Simulation summary

Task: estimate the MACE-MPA-0 (machine-learned potential) result for wurtzite-derived Mg2N3P.
Answer: volume 11 Å3/atom
Experimentally, it has a volume of 10.87 Å³/atom (diffraction).

Q: What does PET-MAD-S 1.6 (machine-learned potential) give for Cu5Ge (space group No. 12)?
A: The volume is 12 Å3/atom.

Q: What does r2SCAN+rVV10 give for Cu3Ni5Sn4Zr4 (space group No. 215)?
A: The density of electronic states g(E) within roughly 0.4 eV on either side of the Fermi level is 0.329 states/eV per atom.

Task: estimate the r²SCAN result for Ca3Ge6Mg (space group No. 6).
Answer: ΔEf -0.3 eV atom⁻¹